Calculated properties

When ordered Ge$_{1.5}$Si$_{0.5}$C [No. 8] (pressurized to 5 GPa) is calculated with r2SCAN, the longest Si–X distance (X = first-shell neighbor) is 1.897 Å and the (V − V$_{0}$)/V$_{0}$ is -3.562 %. We ran r2SCAN+SOC on MgAgCd2Te4 [Ama2] and found that its density of electronic states g(E) within roughly 0.4 eV on either side of the Fermi level is 0.432 states/eV per atom. When Mg2SnSiN4 [I-4] (-4.5% biaxial strain in the (001) plane) is calculated with PBEsol (remark: without LO-TO splitting), the highest optical phonon frequency at Γ is 793 cm^-1. When chalcopyrite SnCdAs$_{2}$ is calculated with MACE-MPA-0 (machine-learned potential), the cell volume per atom is 29.4 Å3/atom. When NbHfGe$_{2}$ [No. 187] (pressurized to 5 GPa) is calculated with PBEsol, the reflectance at 589 nm is 41.67 %, the 589 nm refractive index is 3.291, the 193 nm refractive index is 1.844 and the optical constant k at λ = 193 nm is 1.840. When Ni$_{5}$CrTi$_{6}$ [No. 65] is calculated with PBEsol, the density of electronic states g(E) within roughly 0.4 eV on either side of the Fermi level is 1.210 states/eV per atom. We ran HSE06 on Cd$_{2}$PbSSe$_{2}$ [No. 44] and found that its calculated lowest direct bandgap is 1.772 eV. We ran r2SCAN on NiNa$_{4}$O$_{4}$ [No. 12] and found that its net magnetization is 0.22 μ_B/atom. In the lab, SrC2 (I4/mmm) shows a volume of 19.09 Å³/atom (diffraction). When SrC2 [P-1] is calculated with PET-OMAD-S (machine-learned potential), the cell volume per atom is 18.9 Å3/atom. When UCs$_{2}$I$_{6}$ [No. 164] is calculated with PBEsol, the lattice parameter along the a axis is 8.240 Å, the cell parameter along the c axis is 6.829 Å, the density is 5.232 g/cm3 and the nearest-neighbor distance averaged over all atoms is 3.212 Å. When HfZr$_{4}$SiN$_{2}$ [No. 187] (+2.4% (0001) biaxial strain, out-of-plane dimension fixed) is calculated with HSE06, the calculated E$_{gap}$ is 0.00 eV. In the lab, ZrSe2O6 (phase not stated) shows a formation enthalpy of -1609.5 kJ/mol (298.15 K, HF solution calorimetry). We ran SevenNet-l3i5+D3(BJ) (machine-learned potential) on ZrSe$_{2}$O$_{6}$ [No. 164] and found that its heat of formation is -1.63 eV per atom. We ran r2SCAN on LaKAs [No. 44] (pressurized to 2 GPa) and found that its longest As–X distance (X = first-shell neighbor) is 3.418 Å and its (V − V$_{0}$)/V$_{0}$ is -5.219 %. When AlHgCsF$_{6}$ [No. 149] is calculated with PBEsol, the cell volume per atom is 19.0 Å3/atom. We ran M06-SX on B82 InNi$_{2}$ and found that its calculated E$_{gap}$ is 0.00 eV. When C$_{3}$H$_{6}$N$_{8}$O$_{6}$ [No. 2] (pressurized to 2 GPa) is calculated with LDA, the electron effective mass is 5.17 mₑ. We ran r2SCAN on Hf3CoO [Cmcm] and found that its cell volume per atom is 15.3 Å3/atom. We ran HSE06+D3(BJ) on C2H4O2SSe [Pc] (at 6 GPa) and found that its electron effective mass is 0.78 mₑ. When Ni2AgCu5 [C2/m] (-2% biaxial strain in the (010) plane) is calculated with PBEsol (remark: doubtful), the strain energy E$_{s}$ is 8.033 meV atom⁻¹. When Pt7Al [Fm-3m] is calculated with PBEsol (remark: without LO-TO splitting), the highest optical phonon frequency at Γ is 214 cm^-1. We ran AM05 on AlCr$_{2}$TiC$_{2}$ [No. 194] (remark: doubtful: it includes the strain energy of another functional's geometry) and found that its heat of formation is -0.39 eV per atom. We ran AM05 on Ga$_{2}$SrTe$_{4}$ [No. 66] and found that its heat of formation is -0.76 eV per atom. We ran r2SCAN on HgCuAgY$_{3}$Al$_{3}$ [No. 174] and found that its density is 6.366 g/cm3, its nearest-neighbor distance averaged over all atoms is 2.783 Å, its lattice parameter along the a axis is 7.261 Å, its cell parameter along the c axis is 4.111 Å and its average Hg-site bond length (9 nearest neighbors) is 2.998 Å. When AgCa$_{2}$LiCl$_{6}$ [No. 146] (+2% (0001) biaxial strain, out-of-plane dimension fixed) is calculated with AM05, the direction-averaged hole mass m$_{h}$ (harmonic mean) is 3.145 mₑ, the strain energy E$_{s}$ is 4.168 meV atom⁻¹ and the average of the two in-plane principal stresses (tension taken as positive) is 1.300 GPa. When Mg$_{6}$GeO$_{8}$ [No. 225] ((001) biaxial strain, ε = -0.8%) is calculated with PBEsol, the electron effective mass is 0.36 mₑ. We ran LDA on W$_{2}$Nb$_{2}$S$_{7}$Se [No. 156] (shear strain of +5.4% between the [1$\bar{1}$00] and [0001] directions) and found that its calculated E$_{gap}$ is 0.00 eV. When Ta$_{4}$N$_{5}$ [No. 87] ((100) biaxial strain, ε = -1%) is calculated with PET-OMAD-S (machine-learned potential), the strain energy E$_{s}$ is 4.759 meV atom⁻¹ and the average of the two in-plane principal stresses (tension taken as positive) is -7.012 GPa. We ran MS0 on A15 InNb$_{3}$ ((001) biaxial strain, ε = -2%) and found that its density of electronic states g(E) within roughly 0.2 eV on either side of the Fermi level is 1.344 states/eV per atom, its strain energy E$_{s}$ is 12.99 meV atom⁻¹ and its average of the two in-plane principal stresses (tension taken as positive) is -5.737 GPa. We ran r2SCAN on ordered Hf$_{0.2}$Zr$_{0.8}$N [No. 139] ((001) biaxial strain, ε = -2.4%) and found that its lattice strain perpendicular to the (001) planes is 1.094 %. We ran PBEsol on ordered AlAs$_{0.75}$Sb$_{0.25}$ [No. 121] (remark: doubtful) and found that its static dielectric constant κ is 12.3. We ran LDA on triclinic Al2InGaSe2S2 [P1] and found that its calculated E$_{gap}$ is 1.43 eV. When RuTa [No. 129] is calculated with RPA@r2SCAN, the heat of formation is -0.18 eV per atom.